Calculated properties

clean (110) facet of W, reaction [C4H7O]* + HfCp2Me2 → Me* + [C4H7O]Hf(C5H5)2Me* (HfCp2Me2 = bis(cyclopentadienyl)dimethylhafnium) at a full inhibitor layer of butanal (bound by butanal → C4H7O* + ½ H2; 4.0 per nm²), less one molecule per cell,, 1.48 nm² of surface per supercell; r2SCAN+rVV10; transition-state Bader charge of the reacting W atom 0.52 e; transition-state Bader charge of the reacting O atom -1.19 e; transition-state Bader charge of the reacting Hf atom 2.15 e; transition-state Bader charge of the reacting C atom -0.45 e
ruthenium in P6₃/mmc, Ca replacing Ru at the I2 fault, (0001) plane,; r2SCAN (remark: this method missed its lab check; the reference site may not be converged); change in fault energy per 1% of sites, estimated for a dilute random solid solution -52.9 mJ/m²
amorphous TiO2 with 4.1 OH per nm², MoO2Cl2 adsorbed on a full inhibitor layer of acetylacetone (enol) (bound by Hacac + OH* → C5H7O2* + H2O; 2.0 per nm²), less one molecule per cell,, 1.46 nm² cell; ωB97M-V//r2SCAN+rVV10 (remark: not checked against measurements; a better pose may have been missed; one patch of a glass that a learned potential made); molecular adsorption energy (negative if bound) -1.08 eV
a-InGaZnO (In:Ga:Zn = 3:1:2), Ga atom (bonded to 4 O; to 5 O without the defect; 2.29 Å from the defect) at an O vacancy (charge 0; the missing O was bonded to 2 In, 1 Ga and 1 Zn; nearest metals In at 1.5 Å, In at 1.7 Å, Ga at 2.3 Å, Zn at 2.9 Å and Ga at 3.4 Å); LAK on r2SCAN geometries (remark: such values missed their lab check; a learned potential made the glass; includes a lasting rearrangement of the glass); ⁷¹Ga QCC (C_Q) 11.0 MHz
gaseous WH2F3⁺, cation of: trifluorodihydridotungsten; ωB97M-V//ωB97X-D3(BJ); multiplicity of the electronic ground state 1
the reaction ScCp2Cl* + H* → ScCpCl* + CpH* on Al/Sc-terminated Al3Sc(111); harmonic transition-state theory on rev-vdW-DF2 (remark: this method missed its lab check on barriers; DFT didn't follow the whole path; an earlier saddle may be higher); log10 of the forward rate coefficient in s⁻¹ per surface site at 200 °C, for unit coverages of the reactants 6.4; log10 of the forward rate coefficient in s⁻¹ per surface site at 300 °C, for unit coverages of the reactants 7.4; log10 of the forward rate coefficient in s⁻¹ per surface site at 400 °C, for unit coverages of the reactants 8.2; log10 of the site-normalized backward rate constant in s⁻¹ at unit coverages, 300 °C 9.0
bixbyite In2O3 in Ia-3, Mo on In's site, on the In site with 6 O neighbours at a mean 2.19 Å, net spin 1 μB at charge +2 and 2 μB at charge +1, in a metastable form at charge +2; r2SCAN (remark: the host also self-traps holes; from an extrapolated curve; such barriers missed their lab check, and real ones can be far lower); classical barrier for hole capture at charge state +1 (configuration-coordinate diagram) 0.21 eV; Eb (Marcus), hole capture, q = +1 0.24 eV
SrGa₂H₂ (strontium gallium hydride) in P3̄m1; r2SCAN; unit-cell parameter a 4.377 Å; cell length c 4.724 Å [observed: a = 4.393, c = 4.699 Å]